With PET-MAD-S 1.6 (machine-learned potential), we obtain for B4N2PAs (No. 156) an average volume per atom of 9.3 Å³ per atom.

With r²SCAN, we obtain for LaPtSi (No. 109) an average volume per atom of 22.2 Å³ per atom.

Calculations on La4O (No. 221) with vdW-DF3-opt2 yield an average volume per atom of 27.5 Å³ per atom.

With MS-B86bl, we obtain for θ-Al2O3 (No. 12) an average volume per atom of 9.6 Å³ per atom. When Al2O3 (C2/m) is measured, the volume is 9.37 Å³/atom (diffraction).

Calculations on VMo3 (No. 71) with HSE03 yield an average volume per atom of 14.8 Å³ per atom.

With LDA, we obtain for PbCdSn2Te4 (No. 10) ([001] axis strained uniaxially by -1.6%) an average volume per atom of 29.8 Å³ per atom.

With r²SCAN, we obtain for NiCuAl (No. 74) an average volume per atom of 12.4 Å³ per atom.

With r²SCAN, we obtain for Mo3Mn3Ir3Si2Ge (No. 44) (remark: doubtful) an average volume per atom of 13.6 Å³ per atom.

With HSE, we obtain for ZrTiNi2Ge2 (No. 160) an average volume per atom of 15.7 Å³ per atom.

Calculations on TiRhAl2 (No. 139) (4.5 GPa) with GGA-PBEsol yield an average volume per atom of 14.0 Å³ per atom.

Calculations on Li3PS4 (I-42m) with r²SCAN yield an average volume per atom of 19.5 Å³ per atom.

Calculations on MoCoPt2 (Cmcm) with SevenNet-0 (machine-learned potential) yield an average volume per atom of 14.5 Å³ per atom.